TlTi5Se8 [C2/m], at 1 GPa; PBE; lattice constant a 18.78 Å; lattice constant b 3.555 Å; lattice constant c 9.169 Å; density 6.022 g/cm³; mean distance to the nearest neighbour 2.598 Å; shortest distance from Tl to its first shell of neighbours 3.455 Å; vs experiment: TlTi5Se8 (C2/m): a = 18.773, b = 3.583, c = 9.107 Å (diffraction, on the paper's own axes)
monoclinic CsAlSiO₄ [C2]; PBEsol; volume 16 Å³ per atom; vs experiment: CsAlSiO4 (Pna21): volume 16.22 Å³/atom (diffraction)
rhombohedral In₃Te₄ [R3̄m], +0.8% biaxial strain in the (0001) plane; r²SCAN+rVV10; density of states within about 0.2 eV of the Fermi level 0.209 states/eV per atom
monoclinic PbGeO₃ [Cm], +2% uniaxial strain along [100]; PET-OMAD-S (machine-learned potential); volume 15 Å³ per atom; vs experiment: unstrained PbGeO3 (R-3): volume 17.08 Å³/atom (293 K, diffraction)
4H-C; PET-OMat-S (machine-learned potential) (remark: without LO-TO splitting); highest zone-center phonon 1300 cm⁻¹; vs experiment: C (diamond, Fd-3m): highest zone-centre phonon 1332 cm⁻¹ (single crystal, T2g, Raman)
Sn4S3Se5 [P3m1]; LDA (remark: without LO-TO splitting); highest zone-center phonon 294 cm⁻¹
cubic Ga₃AlN₄ [P4̄3m], -0.5% uniaxial strain along [111]; GFN1-xTB (tight binding); energy relative to the unstrained cell 0.166 meV/atom; uniaxial stress, positive in tension -0.838 GPa
hexagonal InAs [P6₃/mmc]; revPBE; density of states within about 0.2 eV of the Fermi level 0.453 states/eV per atom; mean Fermi velocity 6.831 10⁵ m/s; shear modulus (Hill average) 17.01 GPa; Young's modulus (Hill average) 46.25 GPa; energy relative to the zinc blende structure 269.7 meV/atom; Poisson's ratio (Hill average) 0.359; vs experiment: InAs (F-43m): shear modulus 29.5 GPa (isotropic average of measured elastic constants), Young's modulus 76 GPa (polycrystal), Poisson's ratio 0.3
orthorhombic TiSi₃O₈ [Cmmm], -2.4% biaxial strain in the (100) plane; rigid-ion Morse (force field); energy relative to the unstrained cell 18.89 meV/atom; mean in-plane stress, positive in tension -14.78 GPa
trigonal Sc₂InGaO₆ [P3̄m1]; PET-MAD-S 1.6 (machine-learned potential); volume 12 Å³ per atom
monoclinic Ag₂CuAl [Cm], Cm order with 100% unlike pairs; r²SCAN; volume 15 Å³ per atom
orthorhombic CrW₂NbC₄ [Pmm2]; PBEsol; formation energy -0.2 eV per atom
cubic Cs₂LiYF₆ [Fm3̄m]; rev-vdW-DF2 (remark: doubtful); hole mass (harmonic mean over directions) 1.553 m_e
rhombohedral InGa₂Al₂N₅ [R3m], -1.6% biaxial strain in the (11-20) plane; r²SCAN; calculated band gap 1.4 eV
rhombohedral Zn₅S₃Se₂ [R3m]; Stillinger-Weber (force field); volume 21 Å³ per atom
rhombohedral Si₂GeSn [R3m]; PBEsol; volume 24 Å³ per atom
ZnSe, +2% biaxial strain in the (111) plane; PBE+D3(BJ); volume 23 Å³ per atom; vs experiment: unstrained ZnSe (F-43m): volume 22.76 Å³/atom (diffraction)
trigonal CdZnTe₂ [P3m1]; Stillinger-Weber (force field); shear modulus (Hill average) 20.41 GPa; Young's modulus (Hill average) 53.69 GPa; elastic constant C11 83.26 GPa; elastic constant C12 37.08 GPa; elastic constant C13 30.84 GPa; elastic constant C33 73.91 GPa
trigonal GeSiCSn [P3m1], +3.6% uniaxial strain along [0001]; PBE+D3(BJ); density of states within about 0.2 eV of the Fermi level 0.096 states/eV per atom; energy relative to the unstrained cell 16.30 meV/atom; uniaxial stress, positive in tension 7.299 GPa
wurtzite ZnS, +1.6% uniaxial strain along [11-20]; HSE06@PBE; calculated smallest direct gap 3.403 eV; vs experiment: unstrained ZnS (2H, P63mc): band gap 3.91 eV (2 K, gap at Gamma)
trigonal SiSSe [P3m1]; PET-OMat-S+D3(BJ) (machine-learned potential); volume 20 Å³ per atom
tetragonal TlS [I4/mcm]; r²SCAN; density 7.844 g/cm³; mean distance to the nearest neighbour 2.826 Å; lattice constant a 12.27 Å; lattice constant c 5.317 Å; mean distance from the S site to its first shell of neighbours 2.538 Å; vs experiment: TlS (tetragonal, I4/mcm): density 7.61 g/cm³
In2TeSe [R3m], -3% biaxial strain in the (0001) plane; PBE+D3(BJ); lattice constant a 4.058 Å; lattice constant c 25.97 Å; density 5.866 g/cm³; mean distance to the nearest neighbour 2.732 Å; shortest distance from Te to its first shell of neighbours 2.804 Å; longest distance from Te to its first shell of neighbours 2.804 Å
monoclinic TaVO₅ [Pm], at 9 GPa; PBE; volume 12 Å³ per atom; vs experiment: TaVO5 (Pnma) at ambient pressure: volume 16.19 Å³/atom (diffraction)
rhombohedral KGeI₃ [R3m]; mBJ; hole mass (harmonic mean over directions) 0.202 m_e
TaRu3 [Pm-3m]; MACE-MPA-0 (machine-learned potential); formation energy -0.2 eV per atom
tetragonal MoAlN₂ [P4/mmm]; PET-OMAD-S (machine-learned potential); lowest optical phonon at the zone centre (negative if imaginary) 144.0 cm⁻¹
CaF2-type CoSi₂; GFN1-xTB (tight binding); volume 14 Å³ per atom; vs experiment: volume 12.87 Å³/atom (diffraction)
trigonal BaSrSi₄ [P3̄m1]; PBEsol; formation energy -0.4 eV per atom
rhombohedral Ta₃WC₄ [R3̄m]; WC; density of states within about 0.2 eV of the Fermi level 0.339 states/eV per atom
trigonal Cs₄WTeO₆ [P3]; PBE; hole mass (harmonic mean over directions) 1.292 m_e
rock-salt AlSb; AM05; density of states within about 0.2 eV of the Fermi level 0.558 states/eV per atom; mean Fermi velocity 8.868 10⁵ m/s